When a neutral Mo monovacancy (V_Mo) (site 1 of 2) in a sheet of TaMo2S6 (supercell size: 27 atoms) is calculated with r²SCAN+SOC, the electron work function is 6.0 eV.
In the lab, Ni3V2O8 (Cmce) shows an ordered moment of 2.28 μB (single crystal, for Ni, 0.1 K, single-crystal neutron diffraction). When orthorhombic Ni3V2O8 (space group Cmce, orthorhombic) is calculated with r²SCAN+rVV10, the largest single-site spin moment (m_max) is 1.635 μB.
We ran TM on Mo on the Cr site (Mo_Cr) in C15 TiCr2 (substituted fraction x = 1/16) and found that its mean density of states in a window of roughly ±0.4 eV centred on EF is 0.672 states/eV per atom.
We ran DFT-PBEsol on Cr on the Al site (Cr_Al) in D0c Pt3Al (substituted fraction x = 1/8) (remark: doubtful) and found that its total spin moment ms of the cell is 2.134 μB.
When Ag on the Sn site (Ag_Sn) in hexagonal Ni3Sn (space group P6_3/mmc, hexagonal) (substituted fraction x = 1/6) is calculated with SevenNet-l3i5 (machine-learned potential), the ΔE_sub is 1.4 eV.
When Cd on the Ga site (Cd_Ga) in trigonal GaAl3Sb4 (space group P3m1, trigonal) (substituted fraction x = 1/4) is calculated with LAK (remark: doubtful: it includes the strain energy of another functional's geometry), the ΔE_sub is 0.8 eV.
When a neutral Na monovacancy (V_Na) (site 2 of 2) in rhombohedral Na4AgI5 (space group R-3m, rhombohedral) (30-atom supercell, referenced to the pure elements) is calculated with TM (remark: doubtful: it includes the strain energy of another functional's geometry), the formation energy E_f is 3.2 eV.
We ran DFT-r2SCAN on a neutral Rh monovacancy (V_Rh) in tetragonal CaMnRhP2 (space group I-4m2, tetragonal) (25-atom supercell, referenced to the pure elements) and found that its formation energy E_f is 1.9 eV.